Calculations on Fe2TiO5 (Cmcm) with r2SCAN+U yield an E_f of -2.27 eV atom⁻¹. Measurements on it find a formation enthalpy of -1753.5 kJ/mol (pseudobrookite, 298 K). Calculations on the nickel titanium telluride NiTi2Te5 (P6_3/mmc, hexagonal) with r2SCAN+rVV10 yield an E_f of -0.54 eV atom⁻¹. With HSE06+D3, we obtain for K3Cu4Te4 (P63/mmc) an E_f of -0.51 eV atom⁻¹. Calculations on Hg4 O4 Si1 (C2/m, monoclinic) with r2SCAN+rVV10 yield an E_f of -1.21 eV atom⁻¹. Calculations on the yttrium copper oxide YCu2O4 (C2/c, monoclinic) with r2SCAN+U yield an E_f of -1.93 eV atom⁻¹. Calculations on Cr3Ga intermetallic (P4/mmm, tetragonal) with r2SCAN meta-GGA yield an E_f of -0.04 eV atom⁻¹. Measurements on Cr3Ga (Pm-3n) find a formation enthalpy of -47.1 kJ/mol (give or take 0.019, by high-temperature direct synthesis calorimetry). Calculations on the zirconium antimonide Zr4Sb3 (I-43d, cubic) with r2SCAN meta-GGA yield an E_f of -0.79 eV atom⁻¹. Calculations on Mo1 O5 Se1 (P2_1/c, monoclinic) with r2SCAN+rVV10 yield an E_f of -1.49 eV atom⁻¹. Calculations on the tungsten copper silicide WCuSi2 (P4/mmm, tetragonal) with r2SCAN meta-GGA yield an E_f of 0.07 eV atom⁻¹. With r2SCAN meta-GGA, we obtain for the scandium tin germanide Sc2SnGe (C2/m, monoclinic) an E_f of -0.76 eV atom⁻¹. Calculations on the ruthenium oxide RuO4 (I-43m, cubic) with r2SCAN+rVV10 yield an E_f of -0.66 eV atom⁻¹. As measured, RuO4 (phase not stated) has a formation enthalpy of -241 kJ/mol (298 K). Calculations on Ag1 La1 O5 Sb2 (P2_1, monoclinic) with r2SCAN+rVV10 yield an E_f of -1.97 eV atom⁻¹. Calculations on the zinc aluminum arsenide Zn3AlAs3 (P4/nmm, tetragonal) with r2SCAN+rVV10 yield an E_f of -0.16 eV atom⁻¹. Calculations on the tantalum nickel carbide Ta2NiC2 (I4/mmm, tetragonal) with r2SCAN meta-GGA yield an E_f of -0.58 eV atom⁻¹. With r2SCAN meta-GGA, we obtain for CsMn2TeF3 (I-4m2) an E_f of -2.18 eV atom⁻¹. With r2SCAN meta-GGA, we obtain for the niobium manganese carbide Nb3Mn3C (Fd-3m, cubic) (non-spin-polarized) an E_f of -0.10 eV atom⁻¹. Calculations on BaMnSbSe4 (Pccm) with r2SCAN meta-GGA yield an E_f of -1.06 eV atom⁻¹. Calculations on the magnesium cobalt carbide MgCoC (P2/m, monoclinic) with r2SCAN meta-GGA yield an E_f of 0.07 eV atom⁻¹. With r2SCAN meta-GGA, we obtain for the tungsten ruthenium carbide W2RuC (P6_3/mmc, hexagonal) an E_f of 0.13 eV atom⁻¹. With r2SCAN+U, we obtain for Ag1 Cs4 Cu4 F24 Hf2 Zn1 (C2/m, monoclinic) an E_f of -2.81 eV atom⁻¹. Calculations on YNbO3 (Pbcn) with r2SCAN meta-GGA yield an E_f of -3.31 eV atom⁻¹. Calculations on Sb1 Si1 Te3 (R-3, rhombohedral) with SCAN yield an E_f of -0.11 eV atom⁻¹. Calculations on the gallium oxide Ga2O (I-42d, tetragonal) (non-spin-polarized) with r2SCAN meta-GGA yield an E_f of -0.80 eV atom⁻¹. When Ga2O (phase not stated) is measured, the formation enthalpy is -350 kJ/mol (298 K). Calculations on the titanium boride TiB2 (I4_1/amd, tetragonal) with r2SCAN meta-GGA yield an E_f of -1.09 eV atom⁻¹. In experiments on TiB2 (P6/mmm), the formation enthalpy is -72 kcal/mol (298 K).